First-principles data

[PBEsol] Ga2AlP3 (space group No. 119), uniaxial strain ∥ [100]: +1%: lattice constant c = 16.25 Å, density = 3.532 g/cm³, mean distance to the nearest neighbour = 2.360 Å, shortest distance from P to its first shell of neighbours = 2.357 Å, longest distance from P to its first shell of neighbours = 2.369 Å, mean transverse strain = -0.242 %
[PBEsol] Rh3Si2 (space group P-3m1), +1.5% biaxial strain in the (10-10) plane: lattice constant c = 5.147 Å, density = 8.629 g/cm³, mean distance to the nearest neighbour = 2.381 Å, shortest distance from Rh to its first shell of neighbours = 2.356 Å, longest distance from Rh to its first shell of neighbours = 2.903 Å, strain normal to the (10-10) plane = -1.370 %
[PBEsol] Y2InGaO6 (space group P-6m2), +2% uniaxial strain along [11-20]: lattice constant c = 11.71 Å, density = 5.749 g/cm³, mean distance to the nearest neighbour = 2.055 Å, shortest distance from In to its first shell of neighbours = 2.085 Å, longest distance from In to its first shell of neighbours = 2.115 Å, mean transverse strain = -0.698 %
[PBEsol] MgZnO2 (space group No. 187), (10-10)-plane biaxial strain: -0.75%: lattice constant c = 4.244 Å, density = 4.541 g/cm³, mean distance to the nearest neighbour = 2.009 Å, shortest distance from O to its first shell of neighbours = 2.008 Å, longest distance from O to its first shell of neighbours = 2.122 Å, strain normal to the (10-10) plane = 0.914 %
[PBE] Y2Sc4InN7 (space group No. 160), (11-20)-plane biaxial strain: +1%: lattice constant c = 56.73 Å, density = 5.271 g/cm³, mean distance to the nearest neighbour = 2.322 Å, shortest distance from N to its first shell of neighbours = 2.273 Å, longest distance from N to its first shell of neighbours = 2.423 Å, strain normal to the (11-20) plane = -0.509 %
[PBE] CaSnF6 (space group No. 148): lattice constant c = 14.81 Å, density = 3.047 g/cm³, mean distance to the nearest neighbour = 2.035 Å
[PBE] rutile GeO2 (space group P42/mnm), +1.6% uniaxial strain along [100]: lattice constant c = 2.898 Å, density = 5.897 g/cm³, mean distance to the nearest neighbour = 1.899 Å, shortest distance from Ge to its first shell of neighbours = 1.899 Å, longest distance from Ge to its first shell of neighbours = 1.962 Å, mean transverse strain = -0.485 %; vs experiment: unstrained GeO2 (rutile structure, P42/mnm): density 6.279 g/cm³ (298 K); unstrained GeO2 (rutile, P42/mnm): a = 4.39, c = 2.86 Å
[PBE+D3(BJ)] WSTe (space group P-6m2), +3.6% uniaxial strain along [11-20]: lattice constant c = 12.88 Å, density = 9.098 g/cm³, mean distance to the nearest neighbour = 2.560 Å, shortest distance from S to its first shell of neighbours = 2.431 Å, longest distance from S to its first shell of neighbours = 2.465 Å, mean transverse strain = -0.646 %
[PBEsol] ZrTiN2 (space group P4/mmm), +2.25% biaxial strain in the (100) plane: lattice constant c = 4.493 Å, density = 6.296 g/cm³, mean distance to the nearest neighbour = 2.215 Å, shortest distance from Zr to its first shell of neighbours = 2.215 Å, longest distance from Zr to its first shell of neighbours = 2.246 Å, strain normal to the (100) plane = -1.419 %
[PBEsol] CoNiAl (space group P3m1), -0.75% biaxial strain in the (10-10) plane: lattice constant c = 5.801 Å, density = 7.079 g/cm³, mean distance to the nearest neighbour = 2.443 Å, shortest distance from Co to its first shell of neighbours = 2.442 Å, longest distance from Co to its first shell of neighbours = 2.608 Å, strain normal to the (10-10) plane = 0.663 %
[PBE+D3(BJ)] TaWSe4 (space group No. 187), uniaxial strain ∥ [11-20]: +1%: lattice constant c = 12.68 Å, density = 9.088 g/cm³, mean distance to the nearest neighbour = 2.562 Å, shortest distance from Se to its first shell of neighbours = 2.546 Å, longest distance from Se to its first shell of neighbours = 2.586 Å, mean transverse strain = -0.183 %; vs experiment: unstrained W0.50Ta0.50Se2 (alloy, CdCl2 type, R-3m): density 8.999 g/cm³ (powder, X-ray density)
[PBEsol] MgAl (space group No. 166) (remark: doubtful): lattice constant c = 14.62 Å
[r2SCAN] Na2CuF4 (space group No. 14) (remark: doubtful): lattice constant c = 5.568 Å; vs experiment: c = 5.612 Å (single crystal, single-crystal X-ray diffraction, on the paper's own axes)
[PBE] Sr2TiRuO6 (space group No. 87), (100)-plane biaxial strain: +1%: lattice constant c = 7.963 Å, density = 5.630 g/cm³, mean distance to the nearest neighbour = 2.127 Å, shortest distance from Sr to its first shell of neighbours = 2.748 Å, longest distance from Sr to its first shell of neighbours = 2.858 Å, strain normal to the (100) plane = -0.761 %
[PBEsol] FeCo2 (space group No. 160), (10-10)-plane biaxial strain: +1.5%: lattice constant c = 11.19 Å, density = 8.560 g/cm³, mean distance to the nearest neighbour = 2.394 Å, shortest distance from Fe to its first shell of neighbours = 2.277 Å, longest distance from Fe to its first shell of neighbours = 2.813 Å, strain normal to the (10-10) plane = -1.106 %
[PBEsol] Sc2BiFeO6 (space group No. 146), (11-20)-plane biaxial strain: +3%: lattice constant c = 14.64 Å, density = 5.996 g/cm³, mean distance to the nearest neighbour = 2.043 Å, shortest distance from Bi to its first shell of neighbours = 2.341 Å, longest distance from Bi to its first shell of neighbours = 2.405 Å, strain normal to the (11-20) plane = -2.687 %
[PBE] Si2CGe (space group P3m1), +2% biaxial strain in the (10-10) plane: lattice constant c = 6.099 Å, density = 3.680 g/cm³, mean distance to the nearest neighbour = 2.060 Å, shortest distance from Si to its first shell of neighbours = 1.941 Å, longest distance from Si to its first shell of neighbours = 2.090 Å, strain normal to the (10-10) plane = -1.845 %
[PBEsol] MnTe (space group No. 119), at a pressure of 1.5 GPa (remark: doubtful): lattice constant c = 5.938 Å
[r2SCAN] BaCuSb (space group No. 194), at a pressure of 1 GPa (remark: doubtful): lattice constant c = 9.500 Å; vs experiment: BaCuSb (BeZrSi type, P63/mmc) at ambient pressure: a = 4.614, c = 9.412 Å
[PBEsol] Al2PSb (space group No. 160), (10-10)-plane biaxial strain: -1%: lattice constant c = 20.04 Å, density = 3.530 g/cm³, mean distance to the nearest neighbour = 2.437 Å, shortest distance from Sb to its first shell of neighbours = 2.580 Å, longest distance from Sb to its first shell of neighbours = 2.639 Å, strain normal to the (10-10) plane = 0.708 %
[LDA] SnSiGe2 (space group No. 115), uniaxial strain ∥ [100]: -3%: lattice constant c = 5.860 Å, density = 5.110 g/cm³, mean distance to the nearest neighbour = 2.446 Å, shortest distance from Ge to its first shell of neighbours = 2.396 Å, longest distance from Ge to its first shell of neighbours = 2.580 Å, mean transverse strain = 0.819 %
[PBE] MgZn3O4 (space group No. 121), (100)-plane biaxial strain: +3%: lattice constant c = 9.503 Å, density = 4.753 g/cm³, mean distance to the nearest neighbour = 2.002 Å, shortest distance from O to its first shell of neighbours = 1.996 Å, longest distance from O to its first shell of neighbours = 2.015 Å, strain normal to the (100) plane = -4.616 %
[PBE] HfZrSi2O8 (space group No. 119), uniaxial strain ∥ [100]: -2.4%: lattice constant c = 6.066 Å, density = 5.753 g/cm³, mean distance to the nearest neighbour = 1.711 Å, shortest distance from Zr to its first shell of neighbours = 2.091 Å, longest distance from Zr to its first shell of neighbours = 2.315 Å, mean transverse strain = 0.462 %
[PBEsol] MnHg2Pb2 (space group No. 69) (remark: doubtful): lattice constant c = 8.896 Å